Calculated properties

[DFT-r2SCAN] Bi2CsF7 in Cmmm, orthorhombic: mean atomic volume = 18 Å^3/atom
[r²SCAN+rVV10] BiCmBr6 in R-3, rhombohedral: mean atomic volume = 37 Å^3/atom
[r²SCAN+rVV10] HfPbO3 in Pnma, orthorhombic: mean atomic volume = 15 Å^3/atom [experimental value: HfPbO3 (Pbam): volume 14.12 Å³/atom (diffraction)]
[DFT-r2SCAN] NiAgCl3 in R-3, rhombohedral: mean atomic volume = 21 Å^3/atom
[r²SCAN+U] NiMg3O4 in C2/c, monoclinic: mean atomic volume = 9 Å^3/atom
[DFT-PBE] LiNdOS in P4/nmm: mean atomic volume = 17 Å^3/atom
[DFT-PBE] beta-PbTeO3: mean atomic volume = 19 Å^3/atom [experimental value: PbTeO3 (C2/c): volume 17.79 Å³/atom (diffraction)]
[r²SCAN+rVV10] Li2Pb2S3 in C2/c: mean atomic volume = 23 Å^3/atom
[DFT-r2SCAN] Sn3Sc4S12 in P2/m, monoclinic: mean atomic volume = 23 Å^3/atom
[DFT-r2SCAN] Fe4SrBaO8 in P21, monoclinic: mean atomic volume = 15 Å^3/atom [experimental value: Fe4SrBaO8 (P-31m): volume 14.62 Å³/atom (diffraction)]
[r²SCAN+rVV10] Mn2SbI in P-6m2, hexagonal: mean atomic volume = 26 Å^3/atom
[DFT-r2SCAN] Pd4Os3Re5 in P3m1, trigonal, no spin: mean atomic volume = 15 Å^3/atom
[DFT-r2SCAN] BeCoB in Pnma, orthorhombic: mean atomic volume = 7 Å^3/atom
[DFT-r2SCAN] Rh6Gd2B in P4/mmm, tetragonal: mean atomic volume = 15 Å^3/atom
[r²SCAN+rVV10] KC2N3 in R3, rhombohedral: mean atomic volume = 13 Å^3/atom [experimental value: KC2N3 (P21/c): volume 17.37 Å³/atom (diffraction)]
[DFT-r2SCAN] CoFe2Se4 in I-4: mean atomic volume = 23 Å^3/atom
[HSEsol] SrCN2 in I4/mcm, tetragonal: mean atomic volume = 14 Å^3/atom [experimental value: SrCN2 (R-3m): volume 17.12 Å³/atom (293 K, diffraction)]
[DFT-r2SCAN] Cs2HgSn in Cmme: mean atomic volume = 48 Å^3/atom
[DFT-r2SCAN] VCo3Se4 in P-43m, cubic: mean atomic volume = 22 Å^3/atom
[HSEsol] CsAuSe in Cmcm: mean atomic volume = 36 Å^3/atom [experimental value: volume 35.34 Å³/atom (diffraction)]
[DFT-r2SCAN] Al2Mg in I41/amd, tetragonal: mean atomic volume = 18 Å^3/atom
[DFT-r2SCAN] RbIrO2 in R-3m: mean atomic volume = 14 Å^3/atom
[r²SCAN+rVV10] V2NaHSe2 in Amm2, orthorhombic: mean atomic volume = 18 Å^3/atom
[DFT-r2SCAN] AlMn2TiC2 in P63/mmc, hexagonal: mean atomic volume = 11 Å^3/atom
[DFT-r2SCAN] HgLa2Ge2 in P4/mbm, tetragonal: mean atomic volume = 26 Å^3/atom
[DFT-PBE] AgLi2NaS2 in Ibam, orthorhombic: mean atomic volume = 19 Å^3/atom
[r²SCAN+rVV10] PtTe in R-3m, rhombohedral: mean atomic volume = 24 Å^3/atom [experimental value: volume 22.65 Å³/atom (diffraction)]
[DFT-r2SCAN] Gd2Cl3 in C2/m, monoclinic: mean atomic volume = 27 Å^3/atom [experimental value: volume 26.74 Å³/atom (diffraction)]
[DFT-r2SCAN] SrLu2MgO5 in Cmcm: mean atomic volume = 13 Å^3/atom
[DFT-r2SCAN] GePN3 in Cc, monoclinic: mean atomic volume = 12 Å^3/atom
[DFT-r2SCAN] LiO3 in Cmcm, orthorhombic: mean atomic volume = 10 Å^3/atom [experimental value: LiO3 (Imm2): volume 9.78 Å³/atom (diffraction)]
[DFT-r2SCAN] (SCl2)(POCl3) in P21/m: mean atomic volume = 28 Å^3/atom